Calculated properties

Calculations on monoclinic Sr8Mn8O21 (space group P2/m) with r2SCANh yield an enthalpy of formation of -2.60 eV atom⁻¹. With DFT (r2SCAN), we obtain for CaHf4Pd3 (space group P4/mmm) an enthalpy of formation of -0.57 eV atom⁻¹. Calculations on ZrNi (space group Pm-3m) (no spin) with DFT (r2SCAN) yield an enthalpy of formation of -0.32 eV atom⁻¹. As measured, ZrNi (Cmcm) has a formation enthalpy of -101 kJ/mol, or -0.5234 eV/atom (298 K, direct synthesis calorimetry). With r2SCAN+rVV10, we obtain for cubic perovskite SrZrO3 an enthalpy of formation of -3.60 eV atom⁻¹. Measurements on SrZrO3 (orthorhombic perovskite, Pnma) find a formation enthalpy of -1768 kJ/mol (powder, 298.15 K, emf third-law analysis combined with binary oxide data). With DFT (r2SCAN), we obtain for Zr12P13Se11 (space group Pmm2) an enthalpy of formation of -1.28 eV atom⁻¹. With DFT (r2SCAN), we obtain for monoclinic Lu6Ge4O17 (space group P2/c) an enthalpy of formation of -3.01 eV atom⁻¹. Calculations on orthorhombic Ba3Al2Si2 (space group Immm) with r2SCAN+rVV10 yield an enthalpy of formation of -0.47 eV atom⁻¹. With r2SCAN+rVV10, we obtain for tetragonal CrGeTe2 (space group P4/mmm) an enthalpy of formation of -0.17 eV atom⁻¹.